Calculated properties

With DFT (r2SCAN), we obtain for AlGeO3 (P-31m, #162) a density of 4.21 g/cm³, an energy above competing phases of 19 meV/atom and a cohesive energy of 5.66 eV/atom.
With HSE06 with spin-orbit coupling, we obtain for Mg6Bi3As (P-3m1) a theoretical band gap of 0.13 eV.
With DFT (r2SCAN), we obtain for Be4LiBN4 (Pmmn, #59) a net magnetic moment of 0.00 μB per atom.
With HSE06+D3, we obtain for Bi2SiS5 (P-1, #2) a volume of 23.9 Å³ per atom.
Calculations on Fe3TiO6 (Cm) with r2SCAN+U yield a volume of 11.3 Å³ per atom.
With r2SCAN+U, we obtain for Cu2La2O5 (Pbam, #55) a gain of the lowest order found, collinear or not, over the try's own of 0.0 meV per magnetic atom, a gain of a non-collinear order with the crystal held of 0.0 meV per magnetic atom, a gain of a non-collinear order over the lowest collinear one of 0.0 meV per magnetic atom, a gain of a non-coplanar order over the lowest flat or collinear one of 0.0 meV per magnetic atom, a lead of the lowest order, collinear or not, over parallel spins of 161 meV per magnetic atom and a magnetisation with spins free to turn of 0.00 T.
Calculations on MgSeO3 (Pnma, #62) with r2SCAN+rVV10 yield a density of 4.48 g/cm³ and a cohesive energy of 4.43 eV/atom.
Calculations on MnCoGa2 (P4/mmm) with DFT (r2SCAN) yield a net magnetic moment of 0.00 μB per atom. Measurements on MnCoGa2 (Fm-3m) find a saturation moment per atom of 0.335 μB (5 K, magnetometry).